Computed values

Formula	Space group	Functional	Remark	Calculated band gap [eV]	expt.
rhombohedral VMnO₃	R-3	r2SCAN	-	0.7	-
cubic UMgRa₂O₆	Fm-3m	HSE06	-	3.9	-
tetragonal Na₃BN₂	P4₂/mnm	PBE	-	1.4	-
Bi2IBr	C2/m	HSE06	-	1.1	BiBr0.5I0.5 (alloy, C2/m): band gap 0.1 eV (77 K, laser ARPES on cleaved)
Bi3InSe6	R3m	HSE06	-	1.0	Bi1.5In0.5Se3 (alloy, R-3m): band gap 0.6 eV (film, optical)
orthorhombic Pb₂Mn₃	Ibam	r2SCAN	-	0.0	-
LiPSO6	P1	an optimally tuned hybrid	-	9.9	-
tetragonal silver metaborate	I-42d	TASK	-	2.4	-
Cs2TlNbTe4	I-42d	HSE06	-	2.3	-
tetragonal BiCaCs	P4/nmm	DD-r2SCANH with spin-orbit coupling	-	1.8	-
orthorhombic VMg₂BiO₆	Cmcm	HSE06	-	4.7	-
trigonal bismuth(III) telluride	P-3m1	HSE06	-	0.9	Bi2Te3 (R-3m): band gap 0.15 eV (300 K)
triclinic TiRb₂Sb₂S₆	P-1	HSE06	-	1.5	-
orthorhombic PaCs₂F₇	Cmme	HSE06	-	6.6	-
tetragonal BaTl₄Se₃	I4/mcm	HSE06+D3	-	0.6	-
orthorhombic lithium periodate	P2₁2₁2	r2SCAN	-	0.7	-
rhombohedral IrCo₃S₈	R-3	r2SCAN	-	0.0	-
tetragonal BaLiTeF	P4/nmm	HSE06	-	3.4	-
cubic AlPdZrLi	F-43m	HSE06	-	1.1	-
rhombohedral MnCa₂TeO₆	R-3	r2SCAN+U	-	2.0	-
EuCr2SiB5	Imm2	PBE	-	0.0	-
AcRhTe	F-43m	HSE06	-	0.7	-
rhombohedral silver(I) fluoride	R-3m	HSE06	-	1.2	AgF (Fm-3m): band gap 2.8 eV
triclinic Mo₂CuLuO₈	P-1	HSE06	-	1.7	-
Ho4ScO5Br5	P4/ncc	HSE06	4f levels left out	5.6	-
HfCu2Zn	Fm-3m	r2SCAN	-	0.0	-
monoclinic AlTlI₄	P2₁/c	HSEsol	-	4.2	-
cubic Ru₄Cu₃NaO₁₂	Im-3	PBE	-	0.0	-
hexagonal AuCsTe	P6₃/mmc	HSE06	-	0.1	-
Li2BeOF2	R3m	PBE0	-	10.2	-
cubic SnHgYK	F-43m	r2SCAN	-	0.1	-
tetragonal SnAlCo₄Zr₂	P4/mmm	PBE	-	0.0	-